Calculated properties

Task: estimate the GGA-PBE result for LuCu5S4 (P21/m, monoclinic).
Answer: volumetric mass density 5.93 g/cm3, formation energy with respect to competing phases 50 meV/atom and E_coh 3.98 eV/atom
Experimentally, LuCu5S4 (hexagonal Cu5RTe4 type) has a density of 5.77 g/cm³ (direct density measurement).

Q: What does r²SCAN give for SrPa2O6 (Immm)?
A: The calculated smallest valence-to-conduction band separation at the same k-point is 3.30 eV.

Q: What does r2SCANh give for K2TeO3 (P-3, trigonal)?
A: The formation energy is -1.6 eV/atom.

Task: estimate the HSE result for Sr3CaN2Cl2 (Cm, monoclinic).
Answer: average volume per atom 22 Å³/atom

Q: What does r²SCAN give for LiMgAuC4 (C2, monoclinic)?
A: The ion-clamped dielectric constant (r²SCAN) is 3.85.

Q: What does r²SCAN give for KGdPd6 (P4/mmm)?
A: The K0 is 98 GPa.

Q: What does r2SCAN+U+rVV10 give for KCoCl3 (Pnma, orthorhombic)?
A: The volumetric mass density is 3.01 g/cm3 and the formation energy with respect to competing phases is 25 meV/atom.

Task: estimate the r²SCAN result for BaAg2PbSe4 (I222, orthorhombic).
Answer: volumetric mass density 6.23 g/cm3, formation energy with respect to competing phases 68 meV/atom and E_coh 3.36 eV/atom

Q: What does DD-RSH-CAM give for K3HS (P21/m)?
A: The calculated Eg is 4.8 eV.

Q: What does r2SCAN+U give for VO(AsO4) (Cc, monoclinic) (element: Mg)?
A: The V_avg for Mg intercalation is 2.62 V and the theoretical specific capacity for magnesium insertion is 233 mAh/g.

Task: estimate the r²SCAN result for VF3 (P6/mmm).
Answer: average volume per atom 16 Å³/atom
When VF3 (R-3c) is measured, the volume is 12.95 Å³/atom (diffraction).

Task: estimate the DD-r2SCANH with spin-orbit coupling result for K2ZrAs2Se6 (P-3).
Answer: calculated Eg 2.4 eV

Q: What does r2SCAN+rVV10 give for Ba3GaS4Cl (Pnma, orthorhombic)?
A: The magnetic moment per atom is 0.0 μB/atom.

Task: estimate the r²SCAN result for Zn2(NH2)P (C2, monoclinic).
Answer: average volume per atom 14 Å³/atom

Task: estimate the r2SCAN+U result for BaCrSiO4 (Pmn21).
Answer: volumetric mass density 4.36 g/cm3

Q: What does r2SCAN+D4 give for HgSe (Cmcm, orthorhombic)?
A: The volumetric mass density is 7.82 g/cm3.
Experimentally, HgSe (F-43m) has a density of 8.25 g/cm³ (300 K).

Task: estimate the r2SCAN+rVV10 result for MnSnO3(OH) (Pc, monoclinic).
Answer: average volume per atom 10 Å³/atom

Q: What does HSE give for K2PdAs2 (Cmcm, orthorhombic)?
A: The calculated Eg is 1.5 eV.

Q: What does r²SCAN give for Fe2RuSi (F-43m)?
A: The formation energy is -0.3 eV/atom.

Task: estimate the r2SCAN+U result for cubic K2CrF6.
Answer: calculated smallest valence-to-conduction band separation at the same k-point 1.27 eV

Task: estimate the HSE result for NaTaCl6 (P312, trigonal).
Answer: calculated Eg 4.0 eV

Task: estimate the r2SCAN+rVV10 result for CsTl2I5 (R3, rhombohedral).
Answer: formation energy -0.7 eV/atom

Task: estimate the GW (G0W0@r2SCAN) result for CsAsF6 (R-3, rhombohedral) (start: r²SCAN).
Answer: calculated Eg 11.3 eV

Task: estimate the r²SCAN result for TlSiTe2 (I-42m, tetragonal).
Answer: average volume per atom 38 Å³/atom

Task: estimate the HSE result for BaS2O7 (P1, triclinic).
Answer: calculated Eg 7.2 eV

Task: estimate the GGA-PBE result for TlAg3S2 (C2/m, monoclinic).
Answer: formation energy -0.1 eV/atom
Measurements on TlAg3S2 (phase not stated) find a formation enthalpy of -0.2038 eV/atom (298 K, EMF).

Task: estimate the r2SCAN+U+rVV10 result for MnSbF8 (C2/m, monoclinic) (remark: the magnetic order is undecided).
Answer: maximum local moment m_max 3.19 μ_B, saturation magnetic polarisation Js 0.38 T and energy of the lowest non-ferromagnetic order relative to the ferromagnetic state -0.1 meV per magnetic atom

Task: estimate the r2SCAN+U result for K6Ni5Mn6O23 (P1, triclinic) (remark: the magnetic order is undecided).
Answer: maximum local moment m_max 2.64 μ_B and saturation magnetic polarisation Js 0.32 T

Q: What does GGA-PBE give for NdInTe2 (Fd-3m, cubic) (without spin polarization)?
A: The average volume per atom is 36 Å³/atom.

Task: estimate the r2SCAN+D4 result for CdThBr6 (R3, rhombohedral).
Answer: calculated smallest valence-to-conduction band separation at the same k-point 4.07 eV

Q: What does r²SCAN give for Li5CrBr8 (Cmmm, orthorhombic) (remark: the magnetic order is undecided)?
A: The maximum local moment m_max is 2.87 μ_B, the saturation magnetic polarisation Js is 0.11 T and the energy of the lowest non-ferromagnetic order relative to the ferromagnetic state is 0.0 meV per magnetic atom.

Q: What does r2SCAN+U give for TlMoF4 (C2/c, monoclinic)?
A: The magnetic moment per atom is 0.0 μB/atom.